First-principles data

compound; symmetry; case; theory; remark; result; experimental value
BC8 carbon(0 0 1) surface; -; 8.9 Å film, hydrogen-capped; HSE06@PBE; -; theoretical energy band gap 3.24 eV; bulk C (adamantine): band gap 5.6 eV (300 K)
MnV2(0001) surface; P-3m1, No. 164; 7.8 Å film; DFT-LDA; doubtful; electronic density of states near the Fermi level (within about 0.2 eV) 1.059 states/eV per atom; -
chalcopyrite cadmium germanium phosphide; -; -; PBEsol+D3; -; theoretical energy band gap 0.96 eV; band gap 1.8 eV
FeNi3(1 0 0) surface; I4/mmm, No. 139; 3.5 Å film; DFT (PBEsol); -; "electronic density of states near the Fermi level (within about 0.2 eV) 1.255 states/eV per atom; DOS spin polarization near EF -68.44 %; largest on-site spin moment 3.039 μB"; -
ordered Ge1.5Si1.5N4; C2, No. 5; Ga_Ge center (site 2 of 2), 1 in 6; DFT-LDA; -; "theoretical widest DOS gap near the Fermi level EF 3.168 eV; theoretical energy separation between the highest filled and lowest empty states 0.000 eV"; -
rutile-type manganese(II) fluoride; -; Ga_Mn center, 1 in 8; DFT (PBEsol); -; "total magnetic moment per cell 4.031 μB; largest on-site spin moment 4.113 μB"; -
ordered Hg0.5Zn0.5Se; R3m, No. 160; Au_Hg center, 1 in 7; RPBE; doubtful; "total magnetic moment per cell 0.000 μB; largest on-site spin moment 0.000 μB"; -
MgO6Zn5; P3m1, No. 156; -; PBE+D3(BJ); -; "theoretical widest DOS gap near the Fermi level EF 0.951 eV; theoretical energy separation between the highest filled and lowest empty states 0.951 eV"; -
ferroelectric lithium niobate; R3c, No. 161; -; PW91; -; "arithmetic mean of the Voigt and Reuss shear moduli 41.91 GPa; E_VRH 110.5 GPa; C11 178.2 GPa; C12 61.04 GPa; C13 58.34 GPa; C33 205.1 GPa"; shear modulus 66.86 GPa (trigonal, single crystal, 298 K, Hill average of single-crystal constants, adiabatic, ultrasonic pulse), Young's modulus 170 GPa, C11 203 GPa (single crystal, constant field), C12 54.7 GPa (trigonal ferroelectric, point group 3m, single crystal, 298 K, impedance spectroscopy resonance), C13 75 GPa (trigonal, single crystal, 293 K, ultrasonic), C33 245 GPa (single crystal, constant field)
ordered In0.6Ga0.4As; Cm, No. 8; v_As^{0} center (next to 3 Ga and 1 In), 30-atom cell; r2SCAN meta-GGA; -; "mean outward relaxation of the nearest neighbours around the defect -0.147 Å; maximum host-atom displacement Δr_max 0.934 Å"; -
TiZrCN; R3m; Sn substituting for Zr, 1 in 7; DFT (PBEsol); -; electronic density of states near the Fermi level (within about 0.4 eV) 0.307 states/eV per atom; -
ScNbSe2Te2; Pmn21; sheet, 1 layer; optB88-vdW; doubtful; electronic density of states near the Fermi level (within about 0.2 eV) 0.320 states/eV per atom; -
pyrite-type gold diantimonide(0 0 1) surface; -; 10.0 Å film; DFT (PBEsol); -; surface energy per unit area 0.45 J/m2; -
2H-tantalum disulfide; P63/mmc, No. 194; -; optB88-vdW; doubtful; electronic density of states near the Fermi level (within about 0.4 eV) 0.627 states/eV per atom; -
ordered In0.5GaAl0.5O3; Cm, No. 8; -; DFT (PBE); -; theoretical energy band gap 2.23 eV; -
Cd4Te3Se; P-43m; Bi substituting for Te, 16.7% Bi; DFT (PBE); -; "length of lattice vector a 6.513 Å; average of the 4 shortest interatomic distances from the doping site 2.868 Å; ΔV_atom/V_atom 0.902 %"; -
β-GaAlO3; C2/m; (100) surface, 11.9 Å film; DFT-LDA; -; E_vac − E_VBM 7.47 eV; -
NbTa10V; C2/m, No. 12; -; r2SCAN meta-GGA; -; "average distance d_avg from Nb to the 8 nearest atoms 2.836 Å; average distance d_avg from V to the 8 nearest atoms 2.806 Å"; -
NbSn3S8; P-3m1; -; vdW-DF-C09; -; bulk modulus B0 43 GPa; -
ordered GaSe0.5S0.5; P3m1, No. 156; two-dimensional (2D) nanosheet, 1 layer; HSE06@PBE; -; theoretical minimum direct energy gap 3.246 eV; -
fluorite-type CoSi2; Fm-3m; neutral Si vacancy, 24-atom cell; BLYP; -; electronic density of states near the Fermi level (within about 0.4 eV) 0.437 states/eV per atom; -
AsMg3P; Cmme, No. 67; -; PW91; -; direction-averaged hole mass mh (harmonic mean) 0.480 m_0; -
ordered In0.5Al0.5P0.5Sb0.5(11-20) surface; R3m, No. 160; 4.3 Å film; r2SCAN meta-GGA; -; surface energy per unit area 0.53 J/m2; -
MgZnO2; P4/mmm; -; r2SCAN+D4; -; mean atomic volume 9.4 Å3/atom; -